{"formula": "InH3", "sg": "P-3m1", "case": "at 12 GPa", "xc": "AM05", "computed bandgap energy [eV]": 0.0}
{"formula": "Zr₂FeBiTe₂", "sg": "P4̄m2, no. 115", "case": "(001) biaxial strain, ε = +1.5%", "xc": "MACE-MPA-0 (machine-learned potential)", "V/N [Å3/atom]": 23}
{"formula": "matlockite PbFCl", "case": "(001) biaxial strain, ε = -2.25%", "xc": "CHGNet 0.3.0 (machine-learned potential)", "V/N [Å3/atom]": 21, "experiment": "unstrained PbFCl (P4/nmm): volume = 20.40 Å³/atom (diffraction)"}
{"formula": "Cd₃MgZn₂O₆", "sg": "P31m, no. 157", "case": "under uniaxial strain of -1% in the [112̄0] direction", "xc": "DFT (r2SCAN)", "remark": "without LO-TO splitting", "top zone-centre optical mode [1/cm]": 561}
{"formula": "Sc₃Y₂N₅", "sg": "Immm, no. 71", "xc": "DFT (r2SCAN)", "V/N [Å3/atom]": 13}
{"formula": "HSnPO₃", "case": "two-dimensional structure, in-plane uniaxial ε = +2.25%, ⊥ shortest lattice translation", "xc": "HSE06@PBE", "IP [eV]": 6.9}
{"formula": "Sn₃C", "sg": "P3m1, no. 156", "xc": "vdW-DF-C09", "computed bandgap energy [eV]": 0.0}
{"formula": "elemental selenium", "sg": "P3₂21, no. 154", "xc": "vdW-DF-C09", "conduction-band effective mass [m0]": 0.41}
{"formula": "Nb3Ge", "sg": "Pm-3m", "xc": "SCAN", "density of electronic states g(E) within roughly 0.2 eV on either side of the Fermi level [states/eV per atom]": 0.858}
{"formula": "anatase titania", "sg": "I4₁/amd, no. 141", "xc": "PET-OMAD-S (machine-learned potential)", "elastic stiffness c44 [GPa]": 38.42, "Poisson's ratio (Voigt–Reuss–Hill average)": 0.370, "vL (polycrystal) [km/s]": 8.194, "polycrystalline shear wave velocity [km/s]": 3.718, "Debye temperature from elastic constants [K]": 556.2, "experiment": "TiO2 (rutile, P42/mnm): longitudinal speed of sound = 9.21 km/s (isotropic polycrystalline average), transverse speed of sound = 5.4 km/s (single crystal), Debye temperature = 726 K (derived from elastic constants); TiO2 (tetragonal): Poisson's ratio = 0.268 (293 K, polycrystal average from single-crystal data)"}
{"formula": "Ba₂VNbO₆", "sg": "P4/mmm, no. 123", "xc": "DFT (PBE)", "remark": "doubtful", "maximum site-projected spin moment [μB]": 1.350}
{"formula": "C15 CaAl₂", "xc": "PET-OMat-S (machine-learned potential)", "modulus of rigidity (Hill average) [GPa]": 47.32, "Hill-averaged Young's modulus [GPa]": 109.8, "elastic stiffness c11 [GPa]": 108.1, "elastic stiffness c12 [GPa]": 26.83, "elastic stiffness c44 [GPa]": 52.38, "Poisson's ratio (Voigt–Reuss–Hill average)": 0.161, "experiment": "Young's modulus = 85.5 GPa (nanoindentation), C11 = 97 GPa"}
{"formula": "PdIr₃SiGe₃", "sg": "Pm, no. 6", "xc": "MACE-MPA-0 (machine-learned potential)", "remark": "without LO-TO splitting", "top zone-centre optical mode [1/cm]": 363}
{"formula": "TiSiC2", "sg": "P63mc", "case": "-0.8% uniaxial strain along [0001]", "xc": "DFT (PBEsol)", "average strain perpendicular to the loading direction [%]": 0.224}
{"formula": "MnFeB₈", "sg": "P2/m, no. 10", "xc": "rev-vdW-DF2", "magnetic moment per atom [μB per atom]": 0.0}
{"formula": "chalcopyrite AgAlSe2", "sg": "I-42d", "xc": "DFT (PBE)", "remark": "without LO-TO splitting", "top zone-centre optical mode [1/cm]": 343}
{"formula": "BaMgZrTiO₆", "sg": "F4̄3m, no. 216", "xc": "PBEsol+U", "V/N [Å3/atom]": 13}
{"formula": "Mn₆AlGaC₂", "sg": "Fm3̄m, no. 225", "case": "under uniaxial strain of +1.6% in the [111] direction", "xc": "DFT (PBE)", "spin polarization around the Fermi energy [%]": -38.92, "maximum site-projected spin moment [μB]": 1.361, "strain energy [meV atom⁻¹]": 2.224, "uniaxial stress σ (positive in tension) [GPa]": 4.048}
{"formula": "KScIrO₄", "sg": "I4mm, no. 107", "xc": "DFT (PBEsol)", "V/N [Å3/atom]": 12}
{"formula": "Pb3S2Se", "sg": "P-3m1", "case": "-0.75% uniaxial strain along [11-20]", "xc": "DFT (PBEsol)", "strain energy [meV atom⁻¹]": 0.319, "uniaxial stress σ (positive in tension) [GPa]": -0.472}
{"formula": "Hf4ZrCN4", "sg": "R3m", "case": "+2% biaxial strain in the (0001) plane", "xc": "DFT (PBE)", "density of electronic states g(E) within roughly 0.2 eV on either side of the Fermi level [states/eV per atom]": 0.312, "strain energy [meV atom⁻¹]": 13.67, "mean in-plane stress (negative in compression) [GPa]": 9.229}
{"formula": "AuAgBrI", "sg": "P3m1, no. 156", "xc": "PET-MAD-S 1.6+D3(BJ) (machine-learned potential)", "remark": "without LO-TO splitting", "top zone-centre optical mode [1/cm]": 151}
{"formula": "cobalt metal", "sg": "Fm3̄m, no. 225", "xc": "LAK", "magnetic moment per atom [μB per atom]": 1.9, "experiment": "saturation moment per atom = 1.74 μB (fcc, saturation magnetization)"}
{"formula": "Mo2CrN3", "sg": "P-3m1", "case": "at 1.5 GPa", "xc": "MACE-MPA-0 (machine-learned potential)", "V/N [Å3/atom]": 10}
{"formula": "ZrVSe₃Te", "case": "two-dimensional structure", "xc": "DFT (r2SCAN)", "density of electronic states g(E) within roughly 0.2 eV on either side of the Fermi level [states/eV per atom]": 0.397, "spin polarization around the Fermi energy [%]": 65.23, "maximum site-projected spin moment [μB]": 1.441}
{"formula": "platinum(IV) selenide", "case": "two-dimensional structure, biaxial strain ε∥ = +1.2%", "xc": "DFT (PBE)", "mean nearest-neighbour distance [Å]": 2.538, "out-of-plane distance between the outermost atoms [Å]": 2.567, "shortest Se–X distance (X in the first shell) [Å]": 2.538, "longest center-to-vertex distance in the Se coordination polyhedron [Å]": 2.538}
{"formula": "Pb₂FeNbO₆", "sg": "P4/mmm, no. 123", "case": "under uniaxial strain of +2% in the [001] direction", "xc": "DFT (PBE)", "remark": "not the ground state", "density of electronic states g(E) within roughly 0.2 eV on either side of the Fermi level [states/eV per atom]": 0.258, "spin polarization around the Fermi energy [%]": -53.69, "maximum site-projected spin moment [μB]": 3.505, "strain energy [meV atom⁻¹]": 1.880, "uniaxial stress σ (positive in tension) [GPa]": 2.393, "experiment": "unstrained PbFe0.5Nb0.5O3 (alloy, rhombohedral perovskite, R3): ordered moment = 2.55 μB (polycrystal, for Fe, 4.2 K, neutron diffraction)"}
{"formula": "strontium zirconium oxide", "sg": "P4/mbm, no. 127", "xc": "DFT (PBEsol)", "modulus of rigidity (Hill average) [GPa]": 95.09, "Hill-averaged Young's modulus [GPa]": 236.8, "ΔE relative to Pnma [meV atom⁻¹]": 19.41, "Poisson's ratio (Voigt–Reuss–Hill average)": 0.245, "vL (polycrystal) [km/s]": 7.171, "experiment": "SrZrO3 (Pnma): Poisson's ratio = 0.25; SrZrO3 (perovskite, Pnma): Young's modulus = 170 GPa"}
{"formula": "KCuZrS3", "sg": "Cmcm", "case": "+2% biaxial strain in the (100) plane", "xc": "CHGNet 0.3.0 (machine-learned potential)", "V/N [Å3/atom]": 23}
{"formula": "LiCo2O4", "sg": "Imma", "xc": "DFT (r2SCAN)", "remark": "not the ground state; doubtful: it includes the strain energy of another functional's geometry", "ΔHf [eV/atom]": -1.4}
{"formula": "BST 50/50", "sg": "Amm2, no. 38", "xc": "DFT (PBE)", "remark": "doubtful", "mh* (harmonic average over directions) [m0]": 1.226}
{"formula": "silicon dioxide", "sg": "P6₂22, no. 180", "xc": "PET-MAD-S 1.6+D3(BJ) (machine-learned potential)", "V/N [Å3/atom]": 14, "experiment": "volume = 13.23 Å³/atom (diffraction)"}